DFT results

- Ti$_{3}$TaSn$_{2}$ (space group P$\bar{3}$m1): DFT-r2SCAN bulk modulus 136 GPa
- Ti$_{2}$MnIr$_{2}$PdMg$_{2}$ (space group P$\bar{4}$m2): PET-OMat-S (machine-learned potential) bulk modulus 121 GPa
- YTaN2O (space group P21/c): MACE-MPA-0 (machine-learned potential) bulk modulus 179 GPa
- ZrNbSi$_{2}$Bi$_{2}$ (space group P4mm): DFT-r2SCAN bulk modulus 109 GPa
- PbGe4O9 (space group C2): DFT-HSE06 bulk modulus 113 GPa
- zircon-type YbVO$_{4}$: DFT-r2SCAN bulk modulus 156 GPa; vs measured: bulk modulus = 141 GPa (powder, high-pressure X-ray diffraction in methanol-ethanol)
- Hf$_{5}$Zn$_{2}$Al (space group I4/mmm): DFT-HSE06 bulk modulus 106 GPa
- C$_{18}$H$_{10}$Cl$_{2}$O$_{2}$Se$_{2}$ (space group P$\bar{1}$): MACE-MPA-0+D3(BJ) (machine-learned potential) bulk modulus 18 GPa